Computed values

Crystal & Space group & experimental value & Functional & Remark & Highest zone-center phonon frequency [cm-1] \\
\hline
KLuW2O8 & C2/c & - & PBEsol, harmonic, on the crystal relaxed again in that & without LO-TO splitting & 921 \\
zincblende mercuric telluride & - & HgTe (zinc blende, F-43m): highest zone-centre phonon 116 cm⁻¹ (film, 1.5 K, resonant Raman scattering) & RPBE & without LO-TO splitting & 86 \\
cubic barium difluoride & No. 225 & highest zone-centre phonon 240.9 cm⁻¹ (fluorite, single crystal, 300 K, Raman spectroscopy) & optB86b-vdW & without LO-TO splitting & 243 \\
orthorhombic strontium bismuth niobium oxide & - & - & r2SCAN+rVV10 & without LO-TO splitting & 894 \\